DFT results

As measured, WSeS (P3m1) has an optical gap of 1.9 eV (film, 1 layer, 0 K, photoluminescence). PBE+D3(BJ) gives WSeS (Cm) (ε_biax = +2% in the (001) plane) a computed energy band gap of 0.8 eV.